Computed values

Ti4O3N2 [P3] was studied in r²SCAN, where its V/N equals 10.0 Å^3/atom.

Within r2SCAN+rVV10, monoclinic Hf<sub>2</sub>MoO<sub>7</sub> [P2<sub>1</sub>] is found to have a V/N of 11.8 Å^3/atom.

monoclinic CuAlSn<sub>2</sub> [P2<sub>1</sub>] was studied in r²SCAN, where its theoretical density equals 5.60 g/cm3, its energy relative to competing phases equals 55 meV per atom, its crystal binding energy relative to isolated atoms equals 3.57 eV/atom and its Fermi-level density of states equals 0.12 per eV per atom.

Mn4Ni2Cu2N [I4/mmm] was studied in r²SCAN, where its heat of formation equals -0.20 eV/atom.

orthorhombic Ge<sub>2</sub>WO<sub>7</sub> [C222<sub>1</sub>] was studied in r2SCAN+rVV10, where its V/N equals 9.9 Å^3/atom.

Within r²SCAN, triclinic Ca<sub>2</sub>Cu<sub>2</sub>Te<sub>3</sub> [P-1] (nonmagnetic calculation) is found to have a heat of formation of -1.11 eV/atom.

Within r2SCAN+rVV10, monoclinic NaMoAsS [Pm] is found to have a heat of formation of -0.74 eV/atom.

Within r2SCAN+U+rVV10, tetragonal LiCu<sub>5</sub>V<sub>2</sub>O<sub>8</sub> [P-42m] is found to have a net spin moment of 0.00 Bohr magnetons per atom.

triclinic Ni<sub>6</sub>CoMn<sub>8</sub>O<sub>23</sub>F [P1] was studied in HSE, where its max. atomic moment equals 2.56 μ_B and its FM stabilisation energy against the most favourable competing order equals -53 meV per magnetic atom.

Within r²SCAN, hexagonal MnPdGa(10-12) [P6<sub>3</sub>/mmc] is found to have a work function φ of 4.46 eV.

hexagonal Zn<sub>2</sub>TiO<sub>3</sub> [P-6m2] was studied in r2SCAN+U, where its V/N equals 12.6 Å^3/atom.

Within r²SCAN, tetragonal ScCo<sub>2</sub>Sn [P4/mmm] is found to have a net spin moment of 0.00 Bohr magnetons per atom. In experiments on ScCo2Sn (Fm-3m), the saturation moment per atom is 0.255 μB (at 4.2 or 5 K).

cubic ScCuGe [F-43m] was studied in r²SCAN, where its theoretical density equals 5.82 g/cm3, its energy relative to competing phases equals 75 meV per atom, its crystal binding energy relative to isolated atoms equals 4.57 eV/atom and its Fermi-level density of states equals 0.10 per eV per atom.

monoclinic Ge<sub>3</sub>WN<sub>6</sub> [P2<sub>1</sub>/m] was studied in r²SCAN, where its V/N equals 12.0 Å^3/atom.

Within r²SCAN, Nd2O3 [I4/mmm] is found to have a V/N of 16.2 Å^3/atom. In experiments on Nd2O3 (P321), the volume is 15.35 Å³/atom (diffraction).

Within r²SCAN, SrPrTc2O5N [C2] is found to have a V/N of 12.4 Å^3/atom.

Within r2SCAN+rVV10, rhombohedral Ti<sub>3</sub>Cu<sub>3</sub>Sb<sub>4</sub> [R3m] is found to have a heat of formation of -0.29 eV/atom.

Within LDA against the same mixture relaxed again, γ-copper(I) iodide [F-43m] (compare: mixture) is found to have an E(compound) − E(competing-phase mixture) in DFT-LDA of 26 meV per atom.

rhombohedral Fe<sub>6</sub>IrO<sub>12</sub> [R-3] was studied in r²SCAN, where its theoretical density equals 6.23 g/cm3 and its crystal binding energy relative to isolated atoms equals 5.05 eV/atom.

Within r2SCAN+U, monoclinic Li<sub>2</sub>GaMoO<sub>4</sub> [P2/c] is found to have a heat of formation of -2.15 eV/atom.

Within r2SCAN+rVV10, LiZn4AlSe6 [P3] is found to have a net spin moment of 0.00 Bohr magnetons per atom.

Within r²SCAN, trigonal TiV<sub>3</sub>S<sub>4</sub> [P-3m1] is found to have a shear elastic modulus of 68 GPa and a Young's modulus E of 166 GPa.

Within r2SCAN+rVV10, triclinic Co<sub>2</sub>BPSe<sub>6</sub> [P1] is found to have a heat of formation of -0.16 eV/atom.

Within r²SCAN, cubic Y<sub>2</sub>MoN<sub>4</sub> [Fd-3m] is found to have a heat of formation of -1.20 eV/atom.

Within r2SCAN+rVV10, monoclinic YBiSnO<sub>6</sub> [P2<sub>1</sub>/c] is found to have a V/N of 12.8 Å^3/atom.

CuMgFeO4 [Imma] was studied in r2SCAN+U, where its shear elastic modulus equals 68 GPa and its Young's modulus E equals 181 GPa.

tetragonal ordered NbMoMn<sub>4</sub>In<sub>0.5</sub>Al<sub>0.5</sub>Sn(100) [P4/mmm] was studied in r²SCAN, where its E<sub>surf</sub> equals 1.54 J m-2.

Within r²SCAN, orthorhombic Ti<sub>3</sub>NiN [Cmcm] is found to have a net spin moment of 0.00 Bohr magnetons per atom.

WC [I41md] was studied in r²SCAN, where its net spin moment equals 0.00 Bohr magnetons per atom.

Within r²SCAN, tetragonal GdInO<sub>2</sub> [P4/nmm] (remark: the magnetic order is undecided) is found to have a net spin moment of 0.00 Bohr magnetons per atom.

Within r²SCAN, monoclinic Cu<sub>2</sub>Ru<sub>2</sub>O<sub>5</sub> [P2<sub>1</sub>] is found to have a V/N of 10.8 Å^3/atom.

monoclinic MoO<sub>3</sub> (molybdenum trioxide) [P2<sub>1</sub>/c] was studied in r2SCAN+rVV10, where its computed minimum direct band gap equals 2.12 eV. Experiment gives MoO3 (orthorhombic alpha-MoO3, Pnma) a smallest direct gap of 3.2 eV (nanostructure, diffuse reflectance spectroscopy).